DFT results

AM05 gives a neutral W-site vacancy in 2H-WSe2 (supercell of 24 atoms) (remark: doubtful: the moment doesn't fit the electron count, so bands are partly filled on this k-mesh) a theoretical energy gap between occupied and unoccupied states of 0.000 eV.

PBE+D3(BJ) predicts that neutral antisite Sb on the Bi sublattice (next to 4 Se and 2 Te) in a sheet of Bi2InSbTe3Se3 (supercell of 20 atoms) has a VBM depth below vacuum of 5.42 eV.

r2SCAN+D3(BJ) predicts that the neutral Ga self-interstitial in ordered Ga0.2Al0.8As0.8Sb0.2 in R3m (relative to the pure elements, supercell of 40 atoms) has a ΔE_f of 2.62 eV.

PBEsol gives the FeCoNi (11-20) surface in P3m1 (d_slab = 3.7 Å) a specific surface energy of 2.67 J/m^2.

PBE predicts that ordered In1.5Al0.5O3 in Cm has a ρ_calc of 6.092 g/cm3, a mean NN distance of 2.010 Å, an a of 12.24 Å, a unit-cell parameter b of 3.253 Å, a cell length c of 6.629 Å and a lattice parameter β (conventional cell) of 105.0 deg.

MACE-MPA-0 (machine-learned potential) gives neutral antisite B on the P sublattice in wurtzite BP (36-atom host supercell, P-rich regime) a ΔE_f of 3.06 eV.

SevenNet-0 (machine-learned potential) gives the Sc2Pt3Si2 (010) surface in Pbam (d_slab = 4.3 Å) a specific surface energy of 1.29 J/m^2.

PBE gives a sheet of WMoO6 in Pmn21 (1 layer) (remark: doubtful) an electron affinity of 7.65 eV.

PBEsol predicts that the MnFePdNi (110) surface in Pmm2 (d_slab = 6.4 Å) has a net spin moment of 1.94 μ_B/atom.

LDA predicts that the (11-20) surface of sudburyite (PdSb) in P63/mmc (8.1 Å film) has a vacuum work function of 4.97 eV.

PBEsol predicts that the MoN (110) surface in I4/mmm (d_slab = 8.0 Å) (remark: doubtful: it includes the strain energy of another functional's geometry) has a specific surface energy of 1.95 J/m^2.

LDA predicts that the ordered Sc0.8In0.2N (010) surface in Immm (d_slab = 6.8 Å) has a VBM depth below vacuum of 4.21 eV.

r²SCAN predicts that a neutral In-site vacancy in In2AlAs3 in I-4m2 (supercell of 30 atoms) has a mean outward relaxation of the nearest neighbours around the defect of -0.284 Å and a max. displacement of host atoms of 0.393 Å.

PBE gives a neutral Te vacancy in CuBiOTe in P4/nmm (32-atom cell) a mean outward relaxation of the nearest neighbours around the defect of -0.319 Å and a max. displacement of host atoms of 0.321 Å.

PBE0@PBE predicts that neutral antisite S on the Se sublattice (site 4 of 6) in ordered GaSe0.75S0.25 in P3m1 (supercell of 48 atoms) has a theoretical maximum bandgap in the neighbourhood of the Fermi energy of 2.426 eV and a theoretical energy gap between occupied and unoccupied states of 2.426 eV.

r²SCAN gives a sheet of LiOH an electron affinity of 0.73 eV.

PBEsol+D3(BJ) gives NaInTe2 in I4/mcm a directional harmonic mean hole mass ⟨1/m_h*⟩⁻¹ of 0.485 m_e.

MS2 gives the TaVO5 (001) surface in P21/m (d_slab = 12.4 Å) a VBM depth below vacuum of 5.99 eV.

PBE+D3(BJ) predicts that the Ga2AlAsSb2 (010) surface in Imm2 (d_slab = 4.3 Å) has an electron affinity of 3.85 eV.

LDA gives the rhombohedral In2O3 (0001) surface (d_slab = 4.8 Å) a VBM depth below vacuum of 6.01 eV. In experiments on In2O3 (Ia-3), the ionisation energy is 8.15 eV.

optB88-vdW predicts that the Sr2Pb3 (100) surface in P4/mbm (d_slab = 16.9 Å) has a vacuum work function of 3.26 eV.

PBE predicts that the (010) surface of RbBSe3 in P21/c (6.1 Å film) (remark: doubtful: it includes the strain energy of another functional's geometry) has a specific surface energy of 0.08 J/m^2.

HSE06 predicts that Al6As2PSb3 in Pmm2 has a theoretical band gap E_g of 1.16 eV.

r²SCAN gives Au substituting for Al (site 6 of 6) in IrAl5Cu in P-6m2 (10% Au) an electronic density of states near the Fermi level (within about 0.4 eV) of 0.381 states/eV per atom.

SCAN predicts that a neutral Li interstitial in LiO in P-62m (36-atom cell) has a net spin magnetisation per cell of 1 μ_B and a largest single-site spin moment (m_max) of 0.194 μ_B.

PBEsol gives the RhCo (11-20) surface in R-3m (d_slab = 7.9 Å) a net spin moment of 1.21 μ_B/atom.

PBEsol gives the Hf3CN2 (10-10) surface in P6322 (d_slab = 4.7 Å) a mean NN distance of 2.111 Å, a film thickness t from the outermost nuclear positions of 3.076 Å and a minimum atomic pair distance r_min of 2.050 Å.

r²SCAN predicts that Na2WO4 in Fd-3m has a low-frequency dielectric constant of 5.6. Measurements on Na2WO4 (Fd-3m) find a static permittivity of 5.6 (powder, microwave dielectric measurement at 13.1 GHz).

PBE predicts that the Mg2ZnO3 (001) surface in Immm (d_slab = 9.1 Å) has a specific surface energy of 1.98 J/m^2.

PET-OMat-S (machine-learned potential) predicts that a neutral N-site vacancy (site 5 of 5) in Hf2Ti2NbN5 in Imm2 (relative to the pure elements, supercell of 50 atoms) has a ΔE_f of 2.50 eV.

r²SCAN gives a neutral F vacancy in rutile MgF2 in P42/mnm (24-atom cell, Mg-rich) a ΔE_f of 1.55 eV.

HSE06@PBE predicts that α-PbF2 in Pnma has a theoretical band gap E_g of 5.53 eV. Measurements on PbF2 (cubic, Fm-3m) find a band gap of 5.0 eV.